{"formula": "BeSi2CN2", "sg": "Cm", "xc": "HSE06", "calculated minimum direct energy gap [eV]": 3.72, "volumetric mass density [g cm⁻³]": 3.26, "ΔE vs. competing phases [meV/atom]": 49}
{"formula": "Lu2Sn2O7", "sg": "Fd-3m", "xc": "HSE06", "calculated minimum direct energy gap [eV]": 4.46, "calculated E_gap with SO coupling [eV]": 4.44, "volumetric mass density [g cm⁻³]": 8.50, "ΔE vs. competing phases [meV/atom]": -21}
{"formula": "Si3C2", "sg": "Pnna", "xc": "HSE06", "calculated minimum direct energy gap [eV]": 2.75}
{"formula": "Li2Ag4Mg3Cd3F18", "sg": "P4/mbm", "xc": "HSE06", "calculated minimum direct energy gap [eV]": 3.50}
{"formula": "CdTe", "experiment": "band gap = 1.5 eV (bulk)", "xc": "r2SCAN+rVV10", "calculated minimum direct energy gap [eV]": 1.17}
{"formula": "S4O11", "sg": "P21", "xc": "HSE06", "calculated minimum direct energy gap [eV]": 5.05}
{"formula": "Cs4NaSnWO3F9", "sg": "R3m", "xc": "HSE06", "calculated minimum direct energy gap [eV]": 5.24, "calculated E_gap with SO coupling [eV]": 5.24}
{"formula": "NaHgCl3", "sg": "Pnma", "xc": "HSE06", "calculated minimum direct energy gap [eV]": 4.11}
{"formula": "HgCd3Te4", "sg": "I-42m", "experiment": "Cd0.75Hg0.25Te (alloy, F-43m): optical gap = 1.15 eV (film, electrodeposited as x = 0.72, annealed at 300 C with Hg loss, optical absorption), optical gap = 1.03 eV (film, electrodeposited, annealed at 300 C, optical absorption)", "xc": "HSE06", "calculated minimum direct energy gap [eV]": 1.14, "calculated E_gap with SO coupling [eV]": 0.85}
{"formula": "Ga2AlP3HCl", "sg": "C2/m", "xc": "HSE06", "calculated minimum direct energy gap [eV]": 2.49, "calculated E_gap with SO coupling [eV]": 2.30}
{"formula": "Li2Hf6Os5Cu2Sb6", "sg": "C2", "xc": "HSE06", "calculated minimum direct energy gap [eV]": 0.99}
{"formula": "PbTh3O8", "sg": "I-43m", "xc": "HSE06", "calculated minimum direct energy gap [eV]": 2.82}
{"formula": "MgCoAlO4", "sg": "Imma", "xc": "HSE06", "calculated minimum direct energy gap [eV]": 4.29}
{"formula": "SrPbGaTaO6", "sg": "R3", "xc": "HSE06", "calculated minimum direct energy gap [eV]": 5.01, "calculated E_gap with SO coupling [eV]": 4.35}
{"formula": "Li6Sr2HgO6", "sg": "R-3", "xc": "PBEsol", "calculated minimum direct energy gap [eV]": 1.93}
{"formula": "Pb4BiMg2Nb3O20", "sg": "Cm", "xc": "HSE06", "calculated minimum direct energy gap [eV]": 1.07, "calculated E_gap with SO coupling [eV]": 1.11}
{"formula": "Ba4Ga2O7", "sg": "P21/c", "xc": "HSE06", "calculated minimum direct energy gap [eV]": 5.07}
{"formula": "BaPbZr2O6", "sg": "R3", "xc": "HSE06", "calculated minimum direct energy gap [eV]": 5.06}
{"formula": "LiSbTe2", "sg": "P-3m1", "xc": "HSE06", "calculated minimum direct energy gap [eV]": 1.21, "calculated E_gap with SO coupling [eV]": 0.73}
{"formula": "NbV7O20", "sg": "P1", "xc": "HSE06", "calculated minimum direct energy gap [eV]": 3.14}
{"formula": "BiO2", "sg": "C2/c", "experiment": "optical gap = 2.0 eV (monoclinic, powder, UV-Vis diffuse reflectance), band gap = 2.0 eV (powder)", "xc": "HSE06", "calculated minimum direct energy gap [eV]": 2.34, "calculated E_gap with SO coupling [eV]": 2.21, "volumetric mass density [g cm⁻³]": 8.94}
{"formula": "Ga5As3S3", "sg": "Pna21", "xc": "HSE06", "calculated minimum direct energy gap [eV]": 2.34, "calculated E_gap with SO coupling [eV]": 2.29}
{"formula": "As2O5", "sg": "C2/c", "experiment": "As2O5 (amorphous): density = 4.32 g/cm³ (298 K)", "xc": "HSE06", "calculated minimum direct energy gap [eV]": 4.43, "calculated E_gap with SO coupling [eV]": 4.31, "volumetric mass density [g cm⁻³]": 4.45, "ΔE vs. competing phases [meV/atom]": 82}
{"formula": "AgAuTeS3", "sg": "P21/m", "xc": "HSE06", "calculated minimum direct energy gap [eV]": 1.36, "calculated E_gap with SO coupling [eV]": 0.52}